Calculated properties

| Crystal | Symmetry | System | Method | Remark | Theoretical E$_{g}$ [eV] | observed |
|---|---|---|---|---|---|---|
| tetragonal Sr-Ni-In compound SrNi$_{4}$In$_{2}$ | #140 | - | BEEF-vdW | - | 0.00 | - |
| Pt-Ag compound Pt$_{2}$Ag$_{5}$ | - | (100) film, parent-cubic {310} orientation, thickness of about 9 Å, with replacement of the outermost silver by lithium | DFT (LDA) | - | 0.00 | - |
| trigonal cesium sodium manganese hydride Cs$_{2}$NaMnH$_{6}$ | #164 | (11-20) slab, 9.3-Å-thick slab | r2SCAN+rVV10 | - | 0.32 | - |
| monoclinic Nb$_{2}$S$_{7}$Se$_{3}$Sn$_{3}$ | #8 | sheet, 2L | HSE06+D3(BJ) | - | 0.34 | - |
| tetragonal lithium yttrium sulfide LiYS$_{2}$ | #141 | (101) slab, 9.7-Å-thick slab | HISS | - | 3.84 | - |
| hexagonal manganese germanide MnGe | #191 | (10-10) slab, 11.6-Å-thick slab | HISS | - | 0.00 | bulk MnGe (P213): band gap = 0 eV (a metal, no gap) |
| rhombohedral titanium iron cobalt antimonide Ti$_{2}$FeCoSb$_{2}$ | #160 | (11-20) slab, 8.2-Å-thick slab | DFT-r2SCAN | doubtful: so small a gap may close between the k-points | 0.05 | - |
| tetragonal Cr-Pd-Au compound CrPd$_{4}$Au$_{4}$ | #139 | (100) slab, 8.4-Å-thick slab | DFT-r2SCAN | not the ground state | 0.00 | - |
| orthorhombic Nb-Rh compound NbRh | #51 | (110) slab, 7.8-Å-thick slab | HSEsol | - | 0.00 | bulk NbRh (phase not stated): band gap = 0 eV (a metal, no gap) |
| rhombohedral La-Fe compound LaFe | #166 | (11-20) slab, 5.9-Å-thick slab | DFT-HSE06 | - | 0.00 | - |
| orthorhombic lutetium telluride Lu$_{2}$Te$_{3}$ | #70 | - | DFT-HSE06 | - | 1.26 | - |
| trigonal ordered Cd$_{0.75}$Hg$_{0.25}$Te | #156 | (11-20) slab, 6.9-Å-thick slab | DFT-HSE06 | - | 2.30 | Cd0.75Hg0.25Te (alloy, F-43m): optical gap = 1.03 eV (film, electrodeposited, annealed at 300 C, optical absorption) |
| tetragonal Pu-In compound PuIn | #123 | - | DFT-r2SCAN | - | 0.00 | - |
| CdZn2HgSe4 | I-4 | - | DFT (LDA) | - | 0.44 | - |
| monoclinic Ag$_{2}$GeHgSSe$_{3}$ | #8 | (010) slab, 12.4-Å-thick slab | WC | - | 0.68 | - |
| Rb2TiSb2 | Ibam | - | DFT-HSE06 | - | 0.68 | - |